DFT results

Within r2SCAN+rVV10, Na2Mg(SO4)2·4H2O in P21/c is found to have a calculated bandgap of 6.1 eV. MnGa2S4 in I-4 was studied in r2SCAN, where its calculated bandgap equals 2.5 eV. Measurements on MnGa2S4 (I-4) find a band gap of 3.47 eV (single crystal, in the basal plane, spectroscopic ellipsometry). Ag2BeSnTe4 in I-4 was studied in HSEsol, where its calculated bandgap equals 1.1 eV. Within HSE06, Cs₃ScF₆ in P4/mnc is found to have a calculated bandgap of 8.5 eV. Within rev-vdW-DF2, rhombohedral Sb₂Te₃ in R3̄m is found to have a calculated bandgap of 0.0 eV. Experiment gives Sb2Te3 (R-3m) a band gap of 0.3 eV (tetradymite, 298 K). Na₄TeO₅ in P1̄ was studied in HSE06, where its calculated bandgap equals 4.0 eV. Within HSE06, NdRuBr in P3̄m1 (remark: 4f levels left out) is found to have a calculated bandgap of 0.0 eV. PbMgO3 in R3c was studied in HSE06, where its calculated bandgap equals 2.1 eV. Within HSE06, TlUO₃ in Pm3̄m is found to have a calculated bandgap of 3.6 eV. P₂Se₃ in C2/m was studied in G0W0 with spin-orbit coupling, where its calculated bandgap equals 0.5 eV. Within HSE06, B1 CaTe is found to have a calculated bandgap of 2.3 eV. As measured, it has an optical gap of 4.1 eV. Within HSE06 with spin-orbit coupling, YMgIn in P6̄2m is found to have a calculated bandgap of 0.0 eV. ordered InAs₀.₂₅P₀.₇₅ in Amm2 was studied in HSE06, where its calculated bandgap equals 1.0 eV. Within DD-r2SCANH with spin-orbit coupling, Cu₄P₃Se₄ in P1̄ is found to have a calculated bandgap of 1.6 eV. Within HSE06, Bi₂Ge₃Se₆ in R3̄m is found to have a calculated bandgap of 0.6 eV. CaGe(BO3)2 in R-3 (start: r²SCAN) was studied in GW (G0W0 from r2SCAN), where its calculated bandgap equals 7.9 eV.